{"compound": "KSbClF3", "space_group": "Pbca", "measured": "density = 3.5 g/cm³ (measured density)", "method": "r²SCAN", "crystallographic density Dx [g/cc]": 3.54, "signed distance to the hull of all other phases (positive above) [meV atom⁻¹]": -9, "cohesive energy [eV per atom]": 3.67}
{"compound": "rock-salt europous oxide", "measured": "volume = 17.01 Å³/atom (diffraction)", "method": "r²SCAN+rVV10", "mean atomic volume [Å³/atom]": 16}
{"compound": "Na3GdI2Br4", "space_group": "C2", "method": "r²SCAN", "mean atomic volume [Å³/atom]": 35}
{"compound": "r-BS", "space_group": "R-3m", "method": "rev-vdW-DF2", "formation energy from the elements [eV per atom]": -0.5}
{"compound": "TaMn", "space_group": "Pm-3m", "system": "(210) face, no spin", "method": "GGA-PBEsol", "surface energy σ [J m⁻²]": 3.6}
{"compound": "In2Te2Se", "space_group": "Cc", "method": "r²SCAN+rVV10", "remark": "with most of the surface rearranged", "largest {hkl} Wulff area fraction [%]": 20}
{"compound": "Au2BiSb3", "space_group": "R-3", "method": "r²SCAN+rVV10", "formation energy from the elements [eV per atom]": 0.0}
{"compound": "sodalite-type C4A3", "method": "DD-r²SCANH", "DD-r2SCANH minimum direct gap minus fundamental gap [eV]": 0.01}
{"compound": "Fe3Co4Al", "space_group": "P4/mmm", "method": "r²SCAN", "mean atomic volume [Å³/atom]": 11}
{"compound": "Na2Au", "space_group": "I4/mcm", "system": "(100) surface", "method": "r²SCAN", "WF [eV]": 2.5}
{"compound": "RuGe", "space_group": "P213", "system": "(100) face", "method": "band alignment (HSE06, as a correction to r²SCAN+rVV10)", "remark": "about 0.4 eV less on a face of like energy", "energy difference EC − E(H⁺/H₂) at pH 7 (HSE06, vacuum scale) [eV]": 0.08}
{"compound": "K3GeTe3", "space_group": "C2/c", "method": "r²SCAN+rVV10", "degree of elongation of the equilibrium particle shape": 1.11, "flatness of the equilibrium crystal habit": 1.059, "largest {hkl} Wulff area fraction [%]": 34, "Wulff-averaged surface energy [J m⁻²]": 0.31, "ΔEf (5 nm particle) [eV per atom]": -0.857, "degree of sphericity of the equilibrium crystal habit": 0.91}
{"compound": "Ta2V3Ru", "space_group": "R-3m", "method": "r²SCAN+rVV10", "formation energy from the elements [eV per atom]": -0.3}
{"compound": "Sr3InO", "space_group": "Pm-3m", "method": "r²SCAN+rVV10", "formation energy from the elements [eV per atom]": -1.5}
{"compound": "Sr3Bi2O", "space_group": "Cmcm", "system": "(150) face", "method": "r²SCAN", "WF [eV]": 3.3}
{"compound": "CuV2O6 (copper(II) metavanadate)", "space_group": "P-1", "method": "HSE", "mean atomic volume [Å³/atom]": 13}
{"compound": "2H-copper aluminum dioxide", "method": "r²SCAN", "remark": "no self-trapped carrier was found", "hole self-trapping energy [eV]": 0.00}
{"compound": "ordered Mg0.2Cd0.8Te", "space_group": "R3m", "method": "r²SCAN+rVV10", "mean atomic volume [Å³/atom]": 34}
{"compound": "MoPt", "space_group": "Pmma", "system": "(100) face", "method": "r²SCAN", "surface energy σ [J m⁻²]": 2.5}
{"compound": "FeB-type titanium monosilicide", "system": "V_Ti^×", "method": "r²SCAN", "vacancy-induced change in total magnetic moment [μ_B]": 0.00}
{"compound": "SrSbSe2F", "space_group": "P4/nmm", "system": "Cl_Se", "method": "the study of a defect (r²SCAN+rVV10, against HSE06's band edges)", "formation energy of the defect with the Fermi level at mid-gap, under growth conditions that favour it [eV]": -0.63}
{"compound": "Zn2WO4", "space_group": "C2/c", "system": "Ag_Zn", "method": "r²SCAN, against HSE06's band edges", "donor transition level below the conduction band minimum [eV]": 1.45, "acceptor level position above Ev [eV]": 0.42, "depth of the deepest CTL from the closest band edge [eV]": 0.42, "defect-related photoluminescence (PL) peak energy [eV]": 0.90, "classical barrier for nonradiative carrier capture [eV]": 0.42}
{"compound": "Hf2ZrN4", "space_group": "Cmcm", "method": "evGW0 from r²SCAN", "smallest direct gap from eigenvalue self-consistent GW0 [eV]": 0.98}
{"compound": "LaPS", "space_group": "Pnma", "method": "r²SCAN+rVV10", "mean atomic volume [Å³/atom]": 23}
{"compound": "VAs (vanadium monoarsenide)", "space_group": "Cmcm", "system": "(110) face", "method": "r²SCAN", "WF [eV]": 5.0}
{"compound": "Mg56GeSi7N48", "space_group": "F222", "method": "HSE", "calculated energy band gap [eV]": 2.8}
{"compound": "Ti4Ni2P3", "space_group": "Amm2", "system": "F_i", "method": "r²SCAN", "binding energy (BE) of one additional F atom [eV]": 1.06, "ΔV on adding one F atom [Å^3]": 12.3, "change in the cell's net magnetic moment due to a single fluorine interstitial [μ_B]": 0.00}
{"compound": "Ta2Rh3Pd3", "space_group": "Pmmm", "method": "r²SCAN", "net spin moment [μ_B/atom]": 0.0}
{"compound": "CdTc2O8 (cadmium pertechnetate)", "space_group": "P-3m1", "method": "G0W0 from r²SCAN (with r²SCAN's spin-orbit coupling added)", "calculated direct QP gap (G₀W₀+SOC) [eV]": 6.12, "calculated direct QP gap minus fundamental QP gap (G_0W_0, SOC included) [eV]": 0.07}
{"compound": "Pr2Rh3Ge", "space_group": "R-3m", "method": "r²SCAN", "bulk modulus [GPa]": 136}
{"compound": "Ce2NiRu", "space_group": "P21/c", "system": "(10-2) face, no spin", "method": "r²SCAN", "surface energy σ [J m⁻²]": 1.1}
{"compound": "BaLaGa3O7", "space_group": "Cmm2", "method": "an estimate of Ce³⁺'s light (PBEsol ΔSCF and a learned potential's force constants, scaled to measurement)", "estimated Ce³⁺ 5d–4f photoluminescence (PL) energy [eV]": 3.36}